DFT results

CrAsS [Pmn21]; r2SCAN meta-GGA; formation energy: -0.60 eV/atom
Na2CuNiO4 [C2/m], double counting: following, kelvin: 600; PBEsol+DMFT at 600 K; magnetic ions' share of the states at the poorer edge of that gap: 6 %
BaReO3 [C2/m]; r2SCAN meta-GGA; formation energy: -2.36 eV/atom
CsZn2AlTe4 [Cmc21]; r2SCAN meta-GGA; volume: 34.0 Å³/atom
C4O2N4S2 [Pnnm]; r2SCAN+D4; density: 1.90 g/cm³; energy above competing phases: 381 meV/atom
ZnCoMn2F8 [Immm]; DFT (PBE); largest atomic moment: 4.18 μB; magnetisation: 0.00 T; lead of parallel spins over the best other order: -29 meV per magnetic atom
BaNi(CO3)2 [R-3c]; r2SCAN meta-GGA; density: 4.30 g/cm³; energy above competing phases: 33 meV/atom; cohesive energy: 5.79 eV/atom
KCuCoO3 [C2/c]; r2SCAN meta-GGA; largest altermagnetic splitting: 0.66 eV; mean altermagnetic splitting: 0.156 eV; lead of the best altermagnetic order over the best other: 10.0 meV per magnetic atom
Nb3O5Cl5 [P1], treated as non-magnetic; r2SCAN+rVV10; density: 3.46 g/cm³; cohesive energy: 5.41 eV/atom
Ag3SbS4 [Pmn21]; r2SCAN meta-GGA; net magnetic moment: 0.00 μB/atom
Ti2N2ICl [Pmm2]; r2SCAN meta-GGA; volume: 19.4 Å³/atom
Cs2K2BeP2 [R-3m]; HSE06 hybrid DFT; calculated least direct gap: 2.25 eV
NaAlSi [F-43m]; HSE06 hybrid DFT; calculated band gap: 0.84 eV; vs experiment: NaAlSi (P4/nmm): band gap = 0 eV (a metal, no gap)
NaBiO2 [Cc]; HSE06+D3; calculated band gap: 2.23 eV
C10H10O2S2 [P-1]; r2SCAN+D4; net magnetic moment: 0.00 μB/atom
Mn5H2F8 [Pbcn]; HSE06 hybrid DFT; mean altermagnetic splitting in HSE06: 0.000 eV